Simulation summary

3R-CaSi2, pressure: 1 GPa; PBEsol (remark: doubtful); ωp (basal plane) 2.175 eV
cubic GaP; PBEsol; Voigt–Reuss–Hill shear modulus 52.70 GPa; Hill Young's modulus EH 130.9 GPa; C11 134.0 GPa; C12 59.83 GPa; C44 66.66 GPa; vs measured: shear modulus = 56.5 GPa, Young's modulus = 140 GPa, C11 = 140.5 GPa (quoted from Yogurtcu et al. 1981), C12 = 62.5 GPa (cubic, single crystal), C44 = 70.47 GPa (zincblende, single crystal, 300 K, n-type, 1-8e16 cm-3)
zinc-blende BeTe; WC; harmonic mean of the directional hole effective masses 0.277 m_0
Cu2 Ge1 Zn1 (Fm-3m, #225); PET-OMat-S (machine-learned potential); lowest optical-branch frequency at the BZ center (negative for an imaginary mode) 91.44 cm⁻¹
ordered Mg0.25Zn0.75S (I-42m, #121); PBEsol; heat of formation -1.0 eV/atom
bcc Mo, pressure: 2.5 GPa; r²SCAN; intrinsic resistivity at 300 K 5 μΩ·cm; vs measured: Mo (bcc, Im-3m) at ambient pressure: resistivity = 5.3 μΩ cm (bulk)
Al1 B2 N3 (I-4m2, #119); PBEsol; elastic Debye temperature θD 1361 K
Cu1 O2 Sc1 (R-3m, #166); vdW-DF-C09; volume per atom 11 Å³ per atom; vs measured: Cu1 O2 Sc1 (P63/mmc): volume = 12.79 Å³/atom (250 K, diffraction)
ordered Sc0.5Al0.5N (P-4m2, #115), (001) in-plane biaxial strain of -2.4%; r2SCAN+rVV10; volume per atom 12 Å³ per atom
AlIn3Sb4 (P-43m); PBEsol; Voigt–Reuss–Hill shear modulus 21.87 GPa; Hill Young's modulus EH 56.36 GPa; maximum phonon frequency at Γ (simulation cell) 290.4 cm⁻¹; formation energy referenced to the F-43m phases of AlSb and InSb 5.638 meV atom⁻¹; isotropic Poisson ratio (VRH) 0.288; empirical Vickers hardness estimate 3.303 GPa
B1 N1 (P-6m2, #187), (0001) in-plane biaxial strain of -3%; rev-vdW-DF2; volume per atom 8 Å³ per atom; vs measured: unstrained B1 N1 (F-43m): volume = 5.91 Å³/atom (diffraction)
Al1 Ge1 Li1 O4 (I-4, #82); PBEsol; static k value 6
ordered Mg0.5Zn0.5Se (P3m1, #156); r²SCAN; heat of formation -1.1 eV/atom
NiAs-type PdSb, (0001) in-plane biaxial strain of +3%; PBEsol; strain perpendicular to the (0001) plane -2.821 %
Ir3 Pd1 (Pm-3m, #221); PBEsol; polycrystalline longitudinal sound velocity 5.261 km s⁻¹; polycrystalline transverse sound velocity 2.837 km s⁻¹; elastic Debye temperature θD 389.7 K
ordered Nb0.5Ta0.5Mo (Cmmm, #65); PBE (remark: doubtful); average Fermi velocity 5.829 10⁵ m/s
Cd1 Ti1 (P4/nmm, #129); PBEsol; average DOS within approximately ±0.2 eV of the Fermi level 0.613 states/eV per atom; average Fermi velocity 3.581 10⁵ m/s; direction-averaged Drude plasma frequency 4.297 eV; ωp (basal plane) 4.496 eV; Drude plasma energy ħω_p along the c axis 3.867 eV; direction-averaged resistivity scaling figure of merit (ρ0λ) 14.52 10⁻¹⁶ Ω m²
Ga1 H1 Pb1 Sn1 (P3m1, #156); MACE-MPA-0 (machine-learned potential); lowest optical-branch frequency at the BZ center (negative for an imaginary mode) -45.03 cm⁻¹
Li2 Na1 Sb1 (Fm-3m, #225); GW (G₀W₀@PBE); theoretical energy gap 1.5 eV
N2 Ta1 V1 (Imm2, #44); r²SCAN; lowest optical-branch frequency at the BZ center (negative for an imaginary mode) 282.9 cm⁻¹
B2 CoAl (Pm-3m, #221), +2% axial strain in the [001] direction; r²SCAN; volume per atom 11 Å³ per atom
C4 Ta3 Ti1 (I4/mmm, #139); PBEsol; average DOS within approximately ±0.2 eV of the Fermi level 0.303 states/eV per atom
AlB2-type ScB2, [11-20], [1-100] shear strain component = +0.75%; r²SCAN; theoretical energy gap 0.0 eV; vs measured: unstrained ScB2 (P6/mmm): band gap = 0 eV (a metal, no gap)
Na2 Se1 (Fm-3m, #225), at the lattice parameters of Na2S; PBE+D3(BJ); conduction-band effective mass 0.24 m_0